First-principles data

Crystal, Symmetry, System, Theory, Average volume per atom [Å³/atom], observed
Tl2MgS2, "P-3m1, #164", -, r²SCAN+rVV10, 24.7, -
ThGa2, "I4_1/amd, #141", -, r²SCAN+rVV10, 21.9, volume = 21.95 Å³/atom (diffraction)
Gd3AlN, Pm-3m, -, DFT (r2SCAN), 22.6, -
ScRhSi, "Pnma, #62", -, DFT (r2SCAN), 15.9, -
YTiO3I, "C2/m, #12", -, DFT (r2SCAN), 19.7, -
Pt4PbP6, C2/c, -, DFT (r2SCAN), 17.2, -
KNa2CuO2, "I4/mmm, #139", -, r²SCAN+rVV10, 15.9, -
NdRhSi, "P2_13, #198", -, DFT (r2SCAN), 21.0, -
Hg2CdZnS4, Pm, -, r²SCAN+rVV10, 23.8, -
ThRu3C, "Pm-3m, #221", -, DFT (r2SCAN), 14.9, -
CdGe2I6, "P-31m, #162", -, r²SCAN+D4, 36.4, -
Th4Rh4PbSn, "Pmmm, #47", -, DFT (r2SCAN), 24.0, -
Rh2Ir2Be3, "I4/mmm, #139", -, DFT (r2SCAN), 11.2, -
alpha-Cs2CdI4, -, -, r²SCAN+rVV10, 47.4, volume = 48.51 Å³/atom (diffraction)
LaNi4Zn, F-43m, -, DFT (r2SCAN), 14.3, -
HgFe12O13Cl12, "P2_1/m, #11", -, r²SCAN+U+rVV10, 18.8, -
FeCoAs2, "P2_1/m, #11", -, DFT (r2SCAN), 13.5, -
Ti6N2H, P-31m, -, DFT (r2SCAN), 12.2, -
La3ThPO5, P3m1, -, DFT (r2SCAN), 18.1, -
CaPbGe2Cl14, "P-31c, #163", -, vdW-DF-cx, 33.0, -
Ti2OsAu2, "I4/mmm, #139", -, r²SCAN+rVV10, 15.7, -
Zr12P13Se11, "Pmm2, #25", -, r²SCAN+rVV10, 18.3, -
ScAu2In, Fm-3m, -, r²SCAN+rVV10, 18.8, volume = 18.73 Å³/atom (diffraction)
CaHI, "P4/nmm, #129", -, r²SCAN+rVV10, 23.4, volume = 24.70 Å³/atom (diffraction)
ThOs2SiC, Cmcm, -, DFT (r2SCAN), 15.9, -
K2Cu9S6, P1, -, DFT (r2SCAN), 17.1, -
Ta5B12, "R-3m, #166", NSP calculation, DFT (r2SCAN), 9.4, -
cubic BaZrO3, Pm-3m, -, DFT (r2SCAN), 14.9, volume = 14.73 Å³/atom (diffraction)
BaPb(OH)4, "P2, #3", -, r²SCAN+rVV10, 13.0, -
PtGaAl, "R-3m, #166", -, DFT (r2SCAN), 17.2, -
LiMn2O4, "P2/m, #10", -, r²SCAN+U, 9.5, LiMn2O4 (Fd-3m): volume = 10.02 Å³/atom (diffraction)
AcRu2, "P6_3/mmc, #194", -, DFT-PBE, 20.2, -